DFT results

r2SCAN+U predicts that rhombohedral AsKNiO4 (space group R-3) has a modulus of rigidity of 31 GPa and a Young's modulus (Y) of 82 GPa.
r²SCAN gives orthorhombic Ca2CdP2 (space group Cmc2_1) a calculated band gap of 1.63 eV. Experiment gives Ca2CdP2 (Cmc21) an optical gap of 1.98 eV (at an unstated temperature, by optical measurements).
HSE06 gives monoclinic GeKS3Tl (space group C2/m) a calculated band gap of 2.44 eV.
r2SCAN+rVV10 gives monoclinic Cd2S3Zn (space group Cc) a ΔEf of -0.84 eV atom⁻¹.
HSE06 predicts that rhombohedral CdCu2S8Sn3 (space group R-3m) has a calculated band gap of 1.52 eV.
HSE06, on the structure from r2SCAN+rVV10 gives orthorhombic GeO8Ti3 (space group C222) an optical dielectric constant ε∞ calculated with HSE06 of 4.85.
r²SCAN gives MoPd7 (space group I4/mmm) a volumetric mass density of 11.71 g/cc, a ΔE vs. competing phases of 35 meV/atom, an E_coh of 4.35 eV atom⁻¹ and a DOS at EF of 0.78 per eV per atom.
r2SCAN with the coupling to phonons gives tetragonal P2Pd4Sr (space group P4_2/mnm) a Sommerfeld coefficient γ (r2SCAN, SOC-corrected where applicable) of 10.29 mJ/(mol K²).
r²SCAN predicts that orthorhombic Cd3Dy2Ni2 (space group Cmmm) has a modulus of rigidity of 24 GPa and a Young's modulus (Y) of 64 GPa.
r2SCAN with spin-orbit coupling predicts that monoclinic AuGaSe2 (space group Cc) has a r2SCAN spin splitting at the conduction band minimum of 40 meV and a valley splitting energy at the top of the valence band with the r2SCAN meta-GGA of 0.000 meV.
r²SCAN predicts that the hexagonal CSnTa2 (0001) surface (space group P6_3/mmc) has an E_surf of 1.49 J m-2.
HSEsol gives tetragonal Ag2CdSnTe4 (space group I-4) a calculated band gap of 0.77 eV.